{"formula": "tetragonal LaTaO4 (lanthanum tantalate)", "sg": "I4_1/amd", "case": "using the LaVO4 cell parameters", "xc": "HSE06", "calculated band gap [eV]": 6.45}
{"formula": "cubic MgO (magnesium oxide)", "sg": "Fm-3m", "case": "-1% axial strain in the [001] direction", "xc": "evGW0@r2SCAN", "calculated direct gap Eg,dir [eV]": 8.236, "measured": "unstrained MgO (cubic, Fm-3m): band gap 7.5 eV"}
{"formula": "Li3NbSe3Te", "sg": "R3m", "xc": "PBEsol", "remark": "doubtful", "hole conductivity effective mass (directional harmonic mean) [m_0]": 1.425}
{"formula": "orthorhombic Pb3SnS2Se2", "sg": "Cmmm", "xc": "PBE0+SOC", "calculated direct gap Eg,dir [eV]": 0.279}
{"formula": "cubic intermetallic InZrCu4", "sg": "F-43m", "xc": "HSE06", "E_f [eV per atom]": -0.14}
{"formula": "Mg2Zn3S4Se", "sg": "I-4m2", "xc": "r2SCAN", "mean atomic volume [Å3/atom]": 21.4}
{"formula": "orthorhombic intermetallic Ba2CdBi2", "sg": "Cmc2_1", "xc": "HSE06", "calculated band gap [eV]": 0.44}
{"formula": "tetragonal zirconium vanadium copper germanide (ZrVCu2Ge4)", "sg": "P4mm", "xc": "PBEsol", "volumetric mass density [g cm⁻³]": 7.796, "⟨dNN⟩ [angstrom]": 2.544, "lattice parameter a [angstrom]": 3.675, "length of lattice vector c [angstrom]": 8.826, "average of the 12 shortest interatomic distances from the Zr site [angstrom]": 2.884}
{"formula": "rhombohedral intermetallic Zr2Pt3Al", "sg": "R-3m", "xc": "r2SCAN+D3(BJ)", "E_f [eV per atom]": -1.05}
{"formula": "rhombohedral sodium rhodium oxide (NaRhO2)", "sg": "R3m", "xc": "revTPSS", "mean atomic volume [Å3/atom]": 11.2, "measured": "NaRhO2 (R-3m): volume 10.75 Å³/atom (diffraction)"}
{"formula": "YInCu2O4", "sg": "R-3m", "case": "2 + 2 superlattice", "xc": "PBEsol", "mean atomic volume [Å3/atom]": 14.3}
{"formula": "wurtzite zinc sulphide", "sg": "P6_3mc", "case": "-1.6% axial strain in the [11-20] direction", "xc": "PET-OMAD-S (machine-learned potential)", "orientation-averaged phonon thermal conductivity at 300 K [W m⁻¹ K⁻¹]": 41.99, "in-plane (⊥ c) lattice thermal conductivity at 300 K [W m⁻¹ K⁻¹]": 41.84, "κph ∥ c at 300 K [W m⁻¹ K⁻¹]": 42.28, "Tr(κL)/3 at 300 K with zero isotopic mass variance [W m⁻¹ K⁻¹]": 47.95, "measured": "unstrained ZnS (F-43m): thermal conductivity 27 W/(m K) (300 K); unstrained ZnS (phase not stated): thermal conductivity 27 W/(m K) (grade ZnS(m)); unstrained ZnS (wurtzite, P63mc): thermal conductivity 27 W/(m K) (in the basal plane)"}